tungsten titanium carbide (WTi₃C₄) in R3̄m by DFT (PBEsol) -> unit-cell edge length a 3.040 Å, c-axis length 29.93 Å, ρ_calc 7.812 g cm⁻³, ⟨d_NN⟩ 2.148 Å, shortest C–neighbor distance in the first coordination shell 2.140 Å, d_max from C to its first coordination shell 2.163 Å
vanadium niobium titanium silicide (VNbTi₂Si₄) in Pmmm, under 2.5 GPa by r2SCAN meta-GGA -> volume 14.2 A^3/atom
intermetallic Pt₂Ga₃ in P3̄m1 by AM05 -> volume 16.4 A^3/atom; vs lab value: volume = 15.95 Å³/atom (diffraction)
w-BN, ε_[0001] = +0.5%, uniaxial by DFT (PBEsol) -> volume 5.9 A^3/atom; vs lab value: unstrained BN (F-43m): volume = 5.91 Å³/atom (diffraction)
intermetallic Mn₉InGa₂ in P6̄2m, (0001) in-plane biaxial strain of +1% by DFT (PBEsol) (remark: doubtful) -> density of states N(E) averaged over approximately E_F ± 0.4 eV 1.177 states/eV per atom, spin polarisation of the electronic states near the Fermi level -12.59 %, max. atomic spin moment m_s 0.993 μ_B, E(ε) − E(0) 2.635 meV atom⁻¹, average in-plane stress (tensile positive) 3.609 GPa
zirconium selenide (ZrSe₂) in P3̄m1 by PBE+D2 (remark: doubtful: the gap is so narrow that the bands may be crossed or inverted) -> calculated minimum direct band gap 0.946 eV; vs lab value: smallest direct gap = 1.61 eV
ordered Al₀.₂₅In₀.₇₅As in P4̄3m by r2SCAN meta-GGA (remark: doubtful: it includes the strain energy of another functional's geometry) -> ΔE_f -0.44 eV per atom
ordered Ga₀.₅Al₀.₅Bi in P4̄m2 by DFT (PBEsol) (remark: doubtful) -> Hill shear modulus 18.61 GPa, VRH Young's modulus 48.70 GPa, stiffness matrix element C11 73.41 GPa, stiffness matrix element C12 20.31 GPa, stiffness matrix element C13 33.72 GPa, stiffness matrix element C33 59.20 GPa
α-SnO in P4/nmm by LDA (VWN) -> calculated bandgap 0.19 eV; vs lab value: band gap = 0.7 eV
PbSnO2S in Amm2 by SevenNet-l3i5 (machine-learned potential) -> lowest optical phonon frequency at Γ (imaginary shown as negative) -144.2 cm^-1
In₃PNSb in Imm2 by MACE-MPA-0 (machine-learned potential) -> Hill shear modulus 20.05 GPa, VRH Young's modulus 54.62 GPa
alpha-CdSO₄, ε_[001] = -1.5%, uniaxial by DFT (PBE) -> calculated bandgap 3.05 eV